{"formula": "β-Ge₃N₄", "experiment": "Ge3N4 (Fd-3m): shear modulus 188 GPa (laser ultrasonics)", "xc": "PET-OMAD-S (machine-learned potential)", "G_VRH [GPa]": 78.37, "E_Hill [GPa]": 205.9, "elastic modulus C11 [GPa]": 292.5, "elastic modulus C12 [GPa]": 152.7, "elastic modulus C13 [GPa]": 92.80, "elastic modulus C33 [GPa]": 396.1}
{"formula": "HfO₂", "sg": "P4₂/nmc", "case": "(001) in-plane biaxial strain of +1.5%, no out-of-plane cell relaxation", "experiment": "HfO2 (phase not stated): band gap 6.0 eV (gate dielectric)", "xc": "PBEsol", "theoretical band gap Eg [eV]": 4.36}
{"formula": "HfZrWN3", "sg": "P3m1", "xc": "MACE-MPA-0 (machine-learned potential)", "elastic modulus C44 [GPa]": 127.8, "Poisson's ratio (Voigt–Reuss–Hill average)": 0.335, "polycrystalline longitudinal sound velocity [km s⁻¹]": 5.785, "vt (polycrystal) [km s⁻¹]": 2.882, "elastic-constant Debye temperature TD [K]": 426.8}
{"formula": "Cd2ZnTe3", "sg": "Imm2", "case": "-1% biaxial strain in the (010) plane", "xc": "PW91", "average electron effective mass [m_e]": 0.07}
{"formula": "FeCoB₂", "sg": "Pmn2₁", "xc": "PBE", "remark": "doubtful: it includes the strain energy of another functional's geometry", "ΔEf [eV per atom]": -0.38}
{"formula": "ordered AlP₀.₇₅As₀.₂₅", "sg": "Amm2", "xc": "PBE", "harmonic mean of the directional hole effective masses [m_e]": 0.305, "G_VRH [GPa]": 45.21, "E_Hill [GPa]": 113.8}
{"formula": "rock-salt AlSb", "sg": "Fm-3m", "experiment": "AlSb (F-43m): volume 28.86 Å³/atom (diffraction)", "xc": "PBE", "mean atomic volume [Å3/atom]": 23.8}
{"formula": "IrPS", "sg": "Pmn21", "xc": "HSE06@PBE", "theoretical band gap Eg [eV]": 1.97}
{"formula": "ordered Ge₀.₂₅Si₀.₇₅O₂", "sg": "Immm", "case": "pressure: 2 GPa", "xc": "rigid-ion Morse (force field)", "min. optical phonon freq. at Γ (imag. as negative) [1/cm]": 201.4}
{"formula": "ordered W₀.₇₅Mo₀.₂₅S₂", "sg": "Pmm2", "case": "biaxial ε∥ = -2.4%, (010) plane", "xc": "LDA", "strain-induced change in total energy [meV/atom]": 19.91, "mean in-plane normal stress in the tension-positive convention [GPa]": -8.210}
{"formula": "IrCoAl₂", "sg": "P4/mmm", "xc": "PBE", "DOS within ~0.2 eV of EF [states/eV per atom]": 0.277, "spin polarization near the Fermi level [%]": 28.58, "maximum spin magnetic moment on a single atom [μ_B]": 0.354, "direction-averaged ωp [eV]": 4.056, "unscreened plasma energy in the basal plane [eV]": 4.215, "c-axis Drude plasma frequency [eV]": 3.717}
{"formula": "Cd₂ZnF₆", "sg": "P3̄m1", "xc": "SevenNet-l3i5 (machine-learned potential)", "B0 [GPa]": 94}
{"formula": "InGaAl₂O₆", "sg": "Cm", "case": "biaxial ε∥ = +3%, (010) plane", "xc": "PBEsol", "d_max from Ga to its first coordination shell [Å]": 1.901, "(010) out-of-plane strain [%]": -1.540}
{"formula": "TiTaS₂Te₂", "case": "sheet", "xc": "r2SCAN", "work function Φ [eV]": 4.75}
{"formula": "Ni₄Pt₂Si₃", "sg": "Amm2", "xc": "PBE", "mean atomic volume [Å3/atom]": 12.8}
{"formula": "Ta₃MoO₆", "sg": "R3", "xc": "PBEsol", "a [Å]": 4.825, "lattice parameter c [Å]": 16.57, "ρ [g/cm³]": 10.95, "mean nearest-neighbour distance [Å]": 2.088}
{"formula": "Rb₂Cs₂PI", "sg": "R3̄m", "xc": "PET-MAD-S 1.6 (machine-learned potential)", "mean atomic volume [Å3/atom]": 54.3}
{"formula": "FePt₃", "sg": "P4/mmm", "case": "biaxial ε∥ = +1.5%, (001) plane", "experiment": "unstrained FePt3 (disordered, Fm-3m): saturation moment per atom 1 μB (disordered by plastic deformation, 24.9 at.% Fe)", "xc": "LAK", "magnetization M [μB/atom]": 0.00}
{"formula": "Li2Mn2PAs", "sg": "P4mm", "xc": "MACE-MPA-0 (machine-learned potential)", "remark": "without LO-TO splitting", "maximum zone-center phonon frequency (no LO-TO splitting) [1/cm]": 377}
{"formula": "CdInAlO₄", "sg": "R3m", "case": "[112̄0] axis strained uniaxially by +1%", "xc": "PBEsol+D3", "remark": "doubtful: the differences between the cells may be largely numerical noise or rounding", "harmonic mean of the directional hole effective masses [m_e]": 2.716}
{"formula": "Li₂GaAlO₄", "sg": "C2/m", "case": "biaxial ε∥ = -3%, (010) plane", "xc": "PBEsol", "d_max from Li to its first coordination shell [Å]": 2.099, "(010) out-of-plane strain [%]": 1.236}
{"formula": "hcp Rh", "sg": "P6₃/mmc", "xc": "PBEsol", "min. optical phonon freq. at Γ (imag. as negative) [1/cm]": 159.4}
{"formula": "Ti2SiGe", "sg": "Pmmm", "case": "at 10 GPa", "xc": "r2SCAN", "mean atomic volume [Å3/atom]": 14.2}
{"formula": "Sr₄AlSbO₈", "sg": "C2/m", "xc": "vdW-DF-cx", "harmonic mean of the directional hole effective masses [m_e]": 2.574}
{"formula": "Bi₃InSe₃Te₃", "case": "sheet", "xc": "r2SCAN", "remark": "doubtful", "electron affinity χ [eV]": 4.91}
{"formula": "NaAl2P", "sg": "P6222", "xc": "PET-OMat-S (machine-learned potential)", "remark": "doubtful: it relaxed to a cell whose proportions differ from the given one's by over 8%", "mean atomic volume [Å3/atom]": 21.3}
{"formula": "TiTaAlC", "sg": "P3̄m1", "case": "ordered, space group P3̄m1, 17% unlike pairs", "xc": "PBE", "DOS within ~0.4 eV of EF [states/eV per atom]": 0.353, "relative energy vs. the P3̄m1 ordering with 0% heteroatomic pairs [meV/atom]": -13.87}
{"formula": "T1-phase NaNbO₃", "sg": "Cmcm", "experiment": "NaNbO3 (Pbcm): volume 11.89 Å³/atom (diffraction)", "xc": "SevenNet-0 (machine-learned potential)", "mean atomic volume [Å3/atom]": 12.4}
{"formula": "GaBP₂", "sg": "P4̄m2", "case": "pressure: 15 GPa", "xc": "PET-OMat-S (machine-learned potential)", "mean atomic volume [Å3/atom]": 14.2}
{"formula": "PbCd5Se6", "sg": "P3m1", "case": "+1.2% biaxial strain in the (0001) plane", "xc": "PET-OMAD-S (machine-learned potential)", "strain-induced change in total energy [meV/atom]": 1.821, "mean in-plane normal stress in the tension-positive convention [GPa]": 0.819}
{"formula": "IrCuAl₄", "sg": "P4/mmm", "xc": "PBEsol", "ρ [g/cm³]": 6.068, "mean nearest-neighbour distance [Å]": 2.535, "a [Å]": 4.289, "lattice parameter c [Å]": 5.411, "⟨d⟩ from the Ir site to its 10 NNs [Å]": 2.570}
{"formula": "HfMoP₂", "sg": "Imm2", "case": "[001] axis strained uniaxially by -2.4%", "xc": "LDA (VWN)", "theoretical band gap Eg [eV]": 0.00}